formula  symmetry  case  functional  volume [Å³ per atom]  experiment
Ni17Cd6Sn3  P-3  -  r²SCAN  14  -
Al2 Mg9 P8  Cc  -  r²SCAN  22  -
N2 Ta1 Y1  P6₃/mmc  -  r2SCANh  12  -
Ruddlesden–Popper Gd₂Ti₂O₅S₂  -  -  r²SCAN  15  -
Mn4 N5 Sc1  Immm  -  r²SCAN  10  -
C6 In2 Ta7  P-3m1  -  r²SCAN  13  -
In1 O4 Sb1  I4₁md  -  r²SCAN  12  -
Hf1 O4 Ti1  P2/c  NM calculation  r²SCAN  11  -
LaMgCo4  F-43m  -  r²SCAN  15  -
Al7 B16 Ga5 Mo16  Cmm2  -  r²SCAN  11  -
Ag1 Pd1 Y3  R3  -  r²SCAN  26  -
Bi1 C6 Hf2 Tl1 Zr5  P3m1  -  r²SCAN  16  -
Hf4 K1 N9 Nb2  Cmcm  -  r²SCAN  16  -
Co2 Ni3 P3  I4/mmm  -  r²SCAN  12  -
Pt5Ag4B  Cm  -  r²SCAN  15  -
Hf1 Li2 Mg1 N4 Zr1  P2₁/m  -  r²SCAN  11  -
In14 O24 Sc1 Y1  R3  NM calculation  r²SCAN  13  -
C4 Re1 W3  P-6m2  -  r²SCAN  10  -
Li1 Mo1 O2  R-3m  -  r2SCAN+U  10  -
Ga2 S3  P-31m  -  rev-vdW-DF2  21  Ga2 S3 (Cc): volume = 21.34 Å³/atom (294 K, diffraction)
Ir2 Mo1  Immm  -  r²SCAN  15  -
Cs7 Ga9 S16  P2  -  r2SCAN+rVV10  30  -
B3 Os1 Ru2 Zr3  Amm2  -  r²SCAN  13  -
C1 Hf3  R-3m  -  r²SCAN  18  -
Mn2 O12 Rb5  P-1  -  r²SCAN  18  -
Al2 Ba1 C2  P-3m1  -  r²SCAN  15  -
I1 La12 Nb3 O28  Pm  -  r²SCAN  15  -
I3 K1 P2 Sr4  R-3m  -  r²SCAN  36  -
Cd1 O3 V1  P2₁/c  -  r2SCAN+U  11  Cd1 O3 V1 (Pnma): volume = 13.39 Å³/atom (diffraction)
S2 Si1  P4₂/nmc  -  r²SCAN  22  S2 Si1 (I-42d): volume = 21.34 Å³/atom (diffraction)
Al2 N3 Sc1  P-3m1  -  r2SCANh  9  -
Ca1 N7 O1 Y6 Zr1  P4/mmm  -  r2SCAN+rVV10  14  -